Calculated properties

1. CO<sub>2</sub> in P4<sub>2</sub>/mnm: LDA (remark: without LO-TO splitting) ω<sub>max</sub>(Γ) 2390 cm⁻¹ [experiment: CO2 (alpha-CO2 (cubic), Pa-3): highest zone-centre phonon 2344 cm⁻¹ (film, 65 K, infrared transmission spectroscopy)]
2. Li<sub>4</sub>HF<sub>3</sub> in Pm-3m, uniaxially strained by +1.5% along [111]: r2SCAN (remark: doubtful: the differences between the cells may be largely numerical noise or rounding) electron effective mass 1.31 m_0
3. Zr<sub>6</sub>Zn<sub>7</sub> in R-3m: BLYP (remark: doubtful: it includes the strain energy of another functional's geometry) enthalpy of formation -0.20 eV/atom
4. CdGa<sub>4</sub>Sb<sub>4</sub>Se in R3m: HSE06 computed direct gap E<sub>g</sub>,dir 0.737 eV
5. Mg<sub>5</sub>In in Amm2: r2SCAN unit-cell parameter a 5.225 Å, b-axis lattice constant 3.161 Å, c-axis length 16.42 Å, volumetric mass density 2.893 g/cc, nearest-neighbor distance averaged over all atoms 3.150 Å
6. Hf<sub>3</sub>PtSe<sub>8</sub> in P-3m1, -4.5% biaxial (0001) strain at constant perpendicular cell length: HSE06+D3(BJ) computed band-gap energy 0.34 eV
7. C16H8N2 in P-1, at 4 GPa: rVV10 computed direct gap E<sub>g</sub>,dir 1.130 eV
8. LaLuO3 in Pnma, -3.6% biaxial strain in the (100) plane, other dimensions held: HSE06@PBE (remark: doubtful: a single step from semilocal orbitals may not be sound here) computed band-gap energy 7.45 eV [experiment: unstrained LaLuO3 (perovskite, Pnma): optical gap 5.6 eV]
9. TaNbSn<sub>4</sub> in I422: r2SCAN+SOC average DOS within approximately ±0.2 eV of the Fermi level 0.552 states/eV per atom
10. Ag2HgGeTe4 in Pmn21: mBEEF computed band-gap energy 0.00 eV
11. Ca2PtRhSi2 in P21/m, -1.5% biaxial strain in the (001) plane: PET-OMat-S (machine-learned potential) E<sub>strain</sub> 3.415 meV/atom, mean in-plane stress (negative in compression) -1.893 GPa
12. In<sub>4</sub>Al<sub>3</sub>P<sub>4</sub>As<sub>3</sub> in R3m, under 1 GPa: PBEsol electron effective mass 0.08 m_0
13. TiAgCo2 in P4/mmm: mBEEF (remark: doubtful: it relaxed to a cell whose proportions differ from the given one's by over 8%) computed band-gap energy 0.00 eV
14. MnPdNi<sub>4</sub> in F-43m, ↑↑↓↓ spin order: r2SCAN average DOS within approximately ±0.4 eV of the Fermi level 1.195 states/eV per atom, maximum atom-resolved spin moment 4.089 μ_B
15. Nb<sub>5</sub>Pt<sub>3</sub> in P-4m2: PET-MAD-S 1.6 (machine-learned potential) (remark: without LO-TO splitting) ω<sub>max</sub>(Γ) 299 cm⁻¹
16. HfSiSe in P4/nmm, (100) plane strained biaxially by -1%: PBEsol (remark: without LO-TO splitting) ω<sub>max</sub>(Γ) 341 cm⁻¹
17. Ti<sub>6</sub>Co<sub>5</sub>Ir in Immm, uniaxially strained by -1% along [010]: r2SCAN average DOS within approximately ±0.4 eV of the Fermi level 0.639 states/eV per atom, spin polarization around the Fermi energy 64.96 %, maximum atom-resolved spin moment 1.461 μ_B, E<sub>strain</sub> 0.912 meV/atom, uniaxial stress (tension positive) -2.193 GPa
18. Cu<sub>2</sub>HgSiS<sub>4</sub> in I-42m, under 4 GPa: r2SCAN electron effective mass 0.20 m_0
19. BaZn<sub>2</sub>As<sub>2</sub> in P-3m1, (0001) plane strained biaxially by -2%: TPSSh computed direct gap E<sub>g</sub>,dir 1.078 eV, median of the optical transition energies 3.957 eV
20. GaAsAl4N2P4 in Cm, on the lattice of InGaAl4N2P4: DD-RSH-CAM computed band-gap energy 1.20 eV
21. LiS in P6<sub>3</sub>/mmc, (0001) plane strained biaxially by +1.5%: r2SCAN computed band-gap energy 1.52 eV
22. HfTiNbSn in P4mm, (001) plane strained biaxially by +1.6%: PET-OMAD-S (machine-learned potential) E<sub>strain</sub> 5.566 meV/atom, mean in-plane stress (negative in compression) 2.913 GPa
23. ZrRuFeSn in F-43m, on the lattice of ZrRuFeGe: MS2 maximum atom-resolved spin moment 0.000 μ_B
24. Hf<sub>3</sub>ZrC<sub>2</sub> in C2/m: PBEsol enthalpy of formation -0.70 eV/atom
25. Sc6SnGeTe4 in C2/m: HSEsol computed band-gap energy 0.00 eV
26. GaAs in P6<sub>3</sub>/mmc: MACE-MPA-0 (machine-learned potential) elastic modulus C<sub>44</sub> 27.61 GPa, Poisson's ratio (Hill) 0.347, longitudinal acoustic velocity (polycrystalline average) 4.087 km s⁻¹, polycrystalline transverse sound velocity 1.977 km s⁻¹, θ<sub>D</sub> from the mean sound velocity 245.7 K [experiment: GaAs (F-43m): longitudinal speed of sound 5150 m/s, transverse speed of sound 3.35 km/s (300 K), Debye temperature 360 K (300 K); GaAs (sphalerite, F-43m): Poisson's ratio 0.29]
27. Sr<sub>4</sub>MgZn<sub>3</sub> in I4<sub>1</sub>/amd: PBEsol average DOS within approximately ±0.4 eV of the Fermi level 0.749 states/eV per atom, energy per atom referenced to the P4/mmm atomic arrangement -3.297 meV/atom
28. K<sub>2</sub>I<sub>3</sub>BrF<sub>2</sub> in I4mm: r2SCAN electron effective mass 0.39 m_0
29. HgZn<sub>3</sub>S<sub>4</sub> in P3m1, +2% biaxial (0001) strain at constant perpendicular cell length: PBEsol (remark: doubtful) static ε<sub>r</sub> 11.9
30. YO<sub>2</sub> in P4<sub>2</sub>/mnm: r2SCAN volumetric mass density 4.271 g/cc, nearest-neighbor distance averaged over all atoms 2.234 Å, unit-cell parameter a 5.141 Å, c-axis length 3.557 Å, closest interatomic contact involving yttrium 2.234 Å
31. Na2AgBiS4 in P-42c, P-4 order with 67% unlike pairs: r2SCAN (remark: doubtful: the gap is so narrow that the bands may be inverted) electron effective mass 0.80 m_0
32. ScIr<sub>2</sub>In in Fm-3m: SCAN computed band-gap energy 0.00 eV